DFT results

Q: What does MS0 give for Ti3Nb3C2 in Pmm2?
A: The density of states within about 0.4 eV of the Fermi level is 0.680 states/eV per atom.

Q: What does DFT-LDA give for PdCoO$_2$ delafossite(11$\bar{2}$0) surface (8.4 Å thin film)?
A: The work function is 4.75 eV.
In the lab, PdCoO2 (R-3m) shows a work function of 7.8 eV (single crystal, (0001) face, scanning tunnelling microscopy).

Task: estimate the GGA-PBEsol result for Cr1 Ir5(10$\bar{1}$0) surface in P$\bar{6}$2m, #189 (16.2 Å thin film).
Answer: work function 5.16 eV

Q: What does rVV10 give for a 2D sheet of ordered GaTe$_{0.5}$S$_{0.5}$ in P6$_3$mc, #186 (1L) (remark: doubtful)?
A: The ionization energy is 4.99 eV.

Task: estimate the HSE result for As1 P1 Sb1 Y3 in C2/m, #12.
Answer: formation energy -1.65 eV/atom

Q: What does GGA-PBEsol give for C2 Co5 Ga1 in Immm, #71 (remark: not the ground state)?
A: The net magnetic moment is 0.10 μB/atom.

Q: What does optB86b-vdW give for Ag1 Br2 Cu2 I2 in Cmm2, #35?
A: The density of states within about 0.4 eV of the Fermi level is 0.813 states/eV per atom.

Task: estimate the r2SCAN+D3(BJ) result for Bi$_\text{Ti}$ (site 5 of 6) in Magnéli phase Ti$_6$O$_{11}$ (1 out of 12).
Answer: density of states within about 0.4 eV of the Fermi level 0.363 states/eV per atom, spin polarisation near the Fermi level 47.73 %, net spin moment of the cell 2.975 μB and largest spin moment on one atom 0.483 μB

Q: What does HSE give for Al3 Cu1 Ga4 La2 in P$\bar{4}$m2, #115 (remark: doubtful: the average over energy may be far from the value at the Fermi level itself, and can even change the other way)?
A: The density of states within about 0.4 eV of the Fermi level is 0.235 states/eV per atom.

Q: What does HLE16 give for the (100) surface of Mg2CdSe2Te in Cmc21 (19.6 Å film)?
A: The ionization energy is 7.15 eV.

Q: What does HSE give for neutral V$_\text{Au}$ in Au1 Cr1 Se4 in P2/m, #10 (cell size N$_{atoms}$ = 24) (remark: doubtful)?
A: The net spin moment of the cell is 0.000 μB and the largest spin moment on one atom is 3.174 μB.

Task: estimate the HSE result for ordered MgZn$_{0.25}$Cd$_{0.75}$LaIn in P$\bar{4}$3m, #215 (remark: doubtful: the cells may be in different spin or electronic states, so their differences needn't come from the stated change).
Answer: volume 26.0 Å³/atom

Q: What does HSEsol give for a neutral Sr interstitial in Sr3Rh2Zn in R-3c (24-atom cell) (remark: doubtful: the average over energy may be far from the value at the Fermi level itself, and can even change the other way)?
A: The density of states within about 0.4 eV of the Fermi level is 0.387 states/eV per atom.

Task: estimate the r2SCAN+D3(BJ)-ATM result for Mg1 Sc2 Se1(11$\bar{2}$0) surface in R$\bar{3}$m, #166 (9.0 Å thin film).
Answer: work function 3.19 eV

Q: What does WC give for Cu5 Pt4(001) surface in I4/mmm, #139 (3.8 Å thin film)?
A: The density of states within about 0.2 eV of the Fermi level is 0.967 states/eV per atom.

Task: estimate the GGA-PBEsol result for ordered Ir$_3$Te$_{1.5}$S$_{0.5}$ in R3, #146.
Answer: computed band gap 0.00 eV

Task: estimate the HSE result for Ag2 Au5(001) surface in C2/c, #15 (3.7 Å thin film) (remark: doubtful: it includes the strain energy of another functional's geometry).
Answer: surface energy 0.97 J/m2

Q: What does r2SCAN+D3(BJ) give for Hf1 Sb1 Te4 in C2/m, #12?
A: The formation energy is -0.49 eV/atom.

Task: estimate the HSEsol result for BaSrMnO4 in I4mm.
Answer: computed widest gap near the Fermi level 2.196 eV, computed gap between filled and empty levels 2.196 eV and largest spin moment on one atom 2.677 μB

Q: What does r²SCAN give for neutral In$_\text{Zn}$ in In3 Zn2 in P6$_3$/mmc, #194 (cell size N$_{atoms}$ = 30)?
A: The mean outward shift of the defect site's first shell of neighbours is 0.145 Å and the largest shift of a host atom is 0.167 Å.

Task: estimate the DFT-LDA result for Ag5 Au2 Cu1 in Pmm2, #25.
Answer: density of states within about 0.4 eV of the Fermi level 0.275 states/eV per atom

Q: What does GGA-PBEsol give for Pb substituting for Al (next to 9 Al and 3 Ga) in Ag3Ga2Al6 in R-3m (1 in 24) (remark: doubtful)?
A: The density of states within about 0.4 eV of the Fermi level is 0.335 states/eV per atom.

Task: estimate the rev-vdW-DF2 result for a 2D sheet of 1T-HfSe$_2$ in P$\bar{3}$m1, #164 (4-layer slab).
Answer: electron affinity 5.26 eV

Task: estimate the r²SCAN result for Ge$_\text{Sb}$ in ordered Ga$_{0.5}$Al$_{1.5}$NSb in Cmm2, #35 (1 out of 8).
Answer: lattice constant a 6.234 Å, lattice constant b 8.251 Å, lattice constant c 5.752 Å, mean distance from the doped site to its 5 nearest neighbours 2.636 Å and change in volume per atom -2.061 %

Q: What does PET-OMat-S (machine-learned potential) give for Sn$_\text{In}$ in Cu3 In2 Pd1 Zr2 in P$\bar{4}$m2, #115 (1 out of 8)?
A: The substitution energy is 0.03 eV.

Task: estimate the HSE result for Ca3 Cu1 In3 Si2(10$\bar{1}$0) surface in P$\bar{6}$2m, #189 (12.5 Å thin film) (remark: doubtful: it includes the strain energy of another functional's geometry).
Answer: surface energy 0.86 J/m2

Q: What does r2SCAN+SOC give for Zn$_\text{Ga}$ (next to 1 Fe and 10 Ga) in Fe1 Ga12 Mn1 in Amm2, #38 (1 out of 24) (remark: doubtful: the cells may differ in a second way, such as a distortion that only some of them made, so their differences needn't come from the stated change)?
A: The density of states within about 0.4 eV of the Fermi level is 0.299 states/eV per atom.

Task: estimate the HSE result for Ag3 As1 S4 in Pmn2$_1$, #31.
Answer: volume 23.1 Å³/atom
In experiments on Ag3 As1 S4 (Pmn21), the volume is 22.33 Å³/atom (diffraction).

Task: estimate the HSE result for Cd1 Na1 P1 S4(100) surface in I$\bar{4}$, #82 (12.8 Å thin film).
Answer: electron affinity 3.12 eV

Q: What does GGA-PBEsol give for La1 Ni2 P1 Sn1(100) surface in P4/nmm, #129 (4.3 Å thin film) (remark: doubtful)?
A: The density of states within about 0.2 eV of the Fermi level is 0.824 states/eV per atom.

Q: What does GGA-PBEsol give for Pd$_\text{Cu}$ (next to 1 Ag, 1 Co and 10 Cu) in Ag1 Co1 Cu5 in P1, #1 (1 out of 20)?
A: The substitution energy is -0.33 eV.

Q: What does SevenNet-l3i5 (machine-learned potential) give for Cr1 V8 in I4/mmm, #139?
A: The bulk modulus is 188 GPa.